DFT results

Within DFT (LDA), MnCo3Ga2 [Cmmm] (remark: doubtful: it includes the strain energy of another functional's geometry) is found to have a ΔHf of -0.24 eV per atom.
La₂Y₂Mg₂AlGa [Pma2, orthorhombic] (periodic 2/2 multilayer) was studied in DFT-r2SCAN, where its ΔHf equals -0.34 eV per atom.
Within DFT-r2SCAN, LiSmTeSe [R3m, rhombohedral] (periodic 1/1 multilayer) (remark: doubtful: the run may have ended in a false, metastable or unconverged electronic or spin state) is found to have a ΔHf of -1.59 eV per atom.
Ti₄NiPt [P4/nmm, tetragonal] (periodic 2/2 multilayer) was studied in DFT-r2SCAN, where its volumetric mass density equals 8.110 g/cm³, its mean NN distance equals 2.670 Å, its cell parameter a equals 3.072 Å, its lattice constant c equals 19.32 Å, its Ni–neighbour distance averaged over the 8 closest atoms equals 2.628 Å and its Pt–neighbour distance averaged over the 8 closest atoms equals 2.715 Å.
LaRuGe [P4/nmm, tetragonal] was studied in DFT-r2SCAN, where its electronic density of states near the Fermi level (within about 0.4 eV) equals 0.670 states/eV per atom, its VRH shear modulus G equals 37.08 GPa, its Young's modulus (Voigt–Reuss–Hill average) equals 95.11 GPa, its elastic stiffness coefficient c11 equals 166.6 GPa, its elastic stiffness coefficient c12 equals 69.40 GPa and its elastic stiffness coefficient c13 equals 39.07 GPa.
K₂NbCl₂Br₄ [C2/m, monoclinic] was studied in DFT-PBEsol, where its theoretical band-gap energy equals 0.00 eV.
Within rMS-RPBEl, VPdAu [Pmmm] (1 + 1 superlattice) is found to have a ΔHf of -0.24 eV per atom.
Within HSE12s, an ultrathin sheet of Mn₂SSe₂ (2L, parallel, top-layer Se over bottom-layer S) is found to have an electronic density of states near the Fermi level (within about 0.2 eV) of 0.223 states/eV per atom, a spin polarisation of the electronic states near the Fermi level of 100 % and a largest local spin magnetic moment μ_spin of 4.357 μB.
Within DFT-r2SCAN, Ba₂Co₃Rh₃Pb₄ [P6/mmm, hexagonal] (periodic 1/1 multilayer) (remark: doubtful: it includes the strain energy of another functional's geometry) is found to have a ΔHf of 0.04 eV per atom.
Within DFT-PBEsol, ZnSiAsP [P-4] (2 + 2 superlattice) is found to have a conduction-band effective mass of 0.40 m_0.
InSn [P4/mmm, tetragonal] (periodic 1/1 multilayer) was studied in WC, where its electronic density of states near the Fermi level (within about 0.4 eV) equals 0.493 states/eV per atom.
Within DFT-HSE06, NaAgCdSeS [P3m1, trigonal] (periodic 2/2 multilayer) is found to have a cell volume per atom of 23.3 Å³/atom.
Hf₂Zr₂MnFe₃ [P4/mmm, tetragonal] (periodic 4/4 multilayer) was studied in BEEF-vdW (remark: doubtful: it includes the strain energy of another functional's geometry), where its ΔHf equals -0.23 eV per atom.
Measurements on MgTiO3 (R-3) find a formation enthalpy of -1570 kJ/mol, or -3.26 eV/atom (298 K, Kubaschewski's thermochemical tables). MgTiO₃ [Cmcm, orthorhombic] was studied in DFT-r2SCAN, where its ΔHf equals -3.16 eV per atom.
Within CAM-B3LYP, Al₂SeSBrCl [Pm, monoclinic] (periodic 2/2 multilayer) (remark: doubtful: the k-mesh, or the interpolation on it, may be too coarse) is found to have a theoretical band-gap energy of 6.82 eV.
Within PET-OMAD-S (machine-learned potential), RhLi₂Ga [P2₁/m, monoclinic] is found to have a ΔHf of -0.42 eV per atom.
Mg₂TiNb₂In [Cm, monoclinic] (periodic 2/2 multilayer) was studied in DFT-PBEsol, where its cell volume per atom equals 19.1 Å³/atom.
Within SCAN, PtGe₂ [Fm3̄m, cubic] (remark: doubtful: it includes the strain energy of another functional's geometry) is found to have a ΔHf of -0.48 eV per atom.
PbGe5 [P21/m] was studied in r²SCAN+SOC, where its electronic density of states near the Fermi level (within about 0.4 eV) equals 0.074 states/eV per atom.
Within PET-OMAD-S (machine-learned potential), LaYCd6 [P4/nmm] (2 + 2 superlattice) is found to have a compression modulus of 56 GPa.
Within DFT-PBEsol, ZrSiO₄ [I4₁/amd, tetragonal] is found to have a directionally averaged hole effective mass (harmonic mean) of 2.369 m_0.
Within PET-OMat-S (machine-learned potential), CsKTlGaPb2 [Pm] (2 + 2 superlattice) is found to have a ΔHf of -0.14 eV per atom.
AuAlZn [P4/mmm, tetragonal] (periodic 2/2 multilayer) was studied in DFT-r2SCAN, where its theoretical band-gap energy equals 0.00 eV.
CoPdSi₂ [P2₁/m, monoclinic] (periodic 1/1 multilayer) was studied in MACE-MPA-0 (machine-learned potential), where its ΔHf equals -0.55 eV per atom.
PtPdNiGa [Pmmm, orthorhombic] was studied in DFT (LDA) (remark: doubtful: it includes the strain energy of another functional's geometry), where its ΔHf equals -0.42 eV per atom.
An ultrathin sheet of CoSe (bilayer, one layer rotated by 180°, Se directly above Co) was studied in r²SCAN+rVV10, where its cell parameter a equals 3.688 Å, its mean NN distance equals 2.263 Å, its thickness d from the bottommost to the topmost atom equals 9.195 Å and its center-to-center interlayer distance equals 6.145 Å.
Within DFT-HSE06, Ti₂WAl₂Ga [C2/m, monoclinic] is found to have an electronic density of states near the Fermi level (within about 0.4 eV) of 0.466 states/eV per atom.
Ta₂Rh₂Cu₂Ni₃Pt₃ [R3m, rhombohedral] (periodic 1/1 multilayer) was studied in DFT-r2SCAN, where its electronic density of states near the Fermi level (within about 0.4 eV) equals 0.949 states/eV per atom.
Within MACE-MPA-0 (machine-learned potential), Ti6SnPb [Pm-3] (1 + 1 superlattice) is found to have an elastic Debye temperature θD of 300.5 K.
Within DFT-HSE06, VCoNiSi₃ [R3m, rhombohedral] is found to have a ΔHf of -0.37 eV per atom.
Within WC, VSnO4 [Cmmm] (1 + 1 superlattice) is found to have a net magnetization of 0.17 μ_B/atom.
Within DFT-PBEsol, ZrTaC2 [R-3m] (2 + 2 superlattice) is found to have a compression modulus of 288 GPa.